Computed values

| Compound | Space group | Method | Volume [Å³ per atom] | experiment |
|---|---|---|---|---|
| orthorhombic CuMn3O4 | Fmmm | SevenNet-l3i5 (machine-learned potential) | 12.6 | - |
| CuInSnTe3Se | P1 | r²SCAN | 31.7 | - |
| orthorhombic LuS3Y | Cmcm | optPBE-vdW | 22.3 | - |
| orthorhombic AlLiO6Si2 | C222 | LDA | 13.0 | AlLiO6Si2 (C2/c): volume = 9.73 Å³/atom (293 K, diffraction) |
| IrCuAl2 | Cmme | GGA-PBEsol | 13.3 | - |
| orthorhombic Ge2NiRuTi2 | Pmn21 | GGA-PBEsol | 14.3 | - |
| orthorhombic Ge2InMg3Pd2Ru | Amm2 | r²SCAN | 16.8 | - |
| tetragonal Ta5W3 | P4/mmm | r2SCAN+SOC | 17.1 | - |